Calculations on Ru3Ba4O10 (Cmce, #64) with vdW-DF-cx yield a G_iso of 47.2 GPa, an aggregate Young's modulus of 124 GPa, a Poisson coefficient ν in the isotropic approximation of 0.314, an elastic modulus C11 of 184 GPa, an elastic modulus C12 of 78.0 GPa and an elastic modulus C13 of 73.2 GPa.
In the lab, Ti2CS (P63/mmc) shows a shear modulus of 129 GPa (polycrystal, sound velocity), a Young's modulus of 290 GPa (211 MAX phase) and a Poisson's ratio of 0.16 (ultrasonic pulse-echo sound velocities). Calculations on Ti2CS MAX phase with r2SCAN+D3 yield a G_iso of 147 GPa, an aggregate Young's modulus of 353 GPa, a Poisson coefficient ν in the isotropic approximation of 0.200, an elastic modulus C11 of 364 GPa, an elastic modulus C12 of 105 GPa and an elastic modulus C13 of 110 GPa.
Measurements on GeS (Pnma) find a band gap of 1.69 eV (orthorhombic layered, 80 K, optical absorption). Calculations on orthorhombic GeS (Pnma) (on the r2SCAN+rVV10 structure) with r2SCAN+rVV10 with independent particles and G0W0's gap, where absorption reaches 1 per μm yield a calculated optical band gap of 2.50 eV.
As measured, BP (F-43m) has a band gap of 2.2 eV (powder, optical spectroscopy). Calculations on cubic boron phosphide with HSE06 yield a calculated band-gap energy of 1.95 eV.
Calculations on cubic ETO with vdW-DF2 yield a m_spin(Eu) of 6.64 Bohr magnetons.
Calculations on W2BiErO9 (Pnma, #62) with revTPSS yield a heat of formation of -2.29 eV atom⁻¹.
When In2Au (Fm-3m) is measured, a = 6.52 Å (fluorite, 298 K). Calculations on fluorite-type In2Au with vdW-DF2 yield a lattice constant a of 7.100 Å.
As measured, OsAs2 (Pnnm) has a band gap of 0.9 eV (powder, 300 K, optical reflectance). Calculations on marcasite-type OsAs2 (based on the r2SCAN crystal structure) with CAM-B3LYP yield a calculated band-gap energy of 3.71 eV.